Calculated properties

Crystal  Space group  Case  Functional  Result  experiment
Na2Fe3O6  P-1  -  DFT-r2SCAN  crystal density 4.11 g cm⁻³; energy above the convex hull of competing phases 46 meV atom⁻¹; cohesive energy per atom 4.68 eV/atom  -
CsBeSbSe$_{3}$  No. 36  -  DFT-HSE06  theoretical E$_{g}$ (direct) 1.38 eV  -
BiNiSe  No. 198  -  DFT-r2SCAN  formation enthalpy -0.25 eV/atom  -
Fe$_{2}$OF$_{4}$  No. 38  -  r²SCAN+U  formation enthalpy -2.35 eV/atom  -
Li6CdS4  P-42m  -  r²SCANh  atomic volume 17.4 Å^3/atom  -
LiCa$_{2}$OsO$_{6}$  No. 14  -  DFT-r2SCAN  formation enthalpy -2.23 eV/atom  -
calcium ferrite-type NaV$_{2}$O$_{4}$  -  -  r²SCAN+U  formation enthalpy -2.44 eV/atom  -
half-Heusler LiInSn  F-43m  -  DFT-r2SCAN  formation enthalpy -0.27 eV/atom  -
HgTaO3  P-31m  -  DFT-r2SCAN  net magnetic moment μ 0.00 μB per atom  -
TiV$_{2}$O$_{6}$  No. 31  double counting: following, kelvin: 600  PBEsol+DMFT at 600 K, paramagnetic  PM-phase electronic gap within DMFT 0.5 eV; largest persistent on-site moment along one axis in the paramagnetic DMFT solution 1.0 Bohr magnetons; largest unscreened (instantaneous) local moment along one axis within DMFT 1.55 Bohr magnetons  -
La$_{3}$Os  No. 62  -  DFT-r2SCAN  atomic volume 31.4 Å^3/atom  -
Ag2HgBr4  Fd-3m  -  r²SCAN+rVV10  net magnetic moment μ 0.00 μB per atom  -
YPt$_{2}$Ge$_{2}$  No. 139  -  DFT-r2SCAN  net magnetic moment μ 0.00 μB per atom  -
PdTl  No. 194  -  the RPA on formation and cohesion (on PBEsol's orbitals)  cohesive energy E$_{coh}$ from ACFDT-RPA 3.02 eV/atom; RPA energy of formation ΔE$_{f}$ -0.19 eV/atom  -
Li3P7  P63  -  DFT-r2SCAN  atomic volume 23.5 Å^3/atom  -
PaO$_{2}$F  No. 164  -  r²SCAN+rVV10  crystal density 8.32 g cm⁻³; energy above the convex hull of competing phases 27 meV atom⁻¹; cohesive energy per atom 7.25 eV/atom  -
hexagonal Fe$_{2}$P  -  -  DFT-PBE  B$_{0}$ 219 GPa  bulk modulus = 165 GPa (powder)
3R-Ta$_{2}$CS$_{2}$  No. 166  -  DFT-PBE  atomic volume 17.9 Å^3/atom  -
KInSn2  P212121  -  DFT-HSE06  theoretical bandgap 0.59 eV  -
Na$_{8}$Tl$_{3}$In$_{3}$Ga$_{2}$  No. 160  -  DFT-r2SCAN  net magnetic moment μ 0.00 μB per atom  -
SrNiO$_{3}$  No. 166  -  DFT-r2SCAN  crystal density 5.69 g cm⁻³; energy above the convex hull of competing phases 101 meV atom⁻¹; cohesive energy per atom 4.85 eV/atom  -
CsAgMg$_{2}$Te$_{3}$  No. 40  -  r²SCAN+rVV10  theoretical bandgap 1.34 eV  -
Ta$_{2}$S  No. 164  -  r²SCAN+rVV10  formation enthalpy -0.49 eV/atom  -
Cs3Co2O5  Ama2  -  r²SCAN+rVV10  formation enthalpy -1.47 eV/atom  -